orthorhombic MgSiN2; MN15; calculated lowest direct band-gap energy E_dir 7.725 eV; median ħω of optical transitions 12.62 eV; vs expt.: MgSiN2 (Pna21): smallest direct gap 6.35 eV (film, optical transmittance)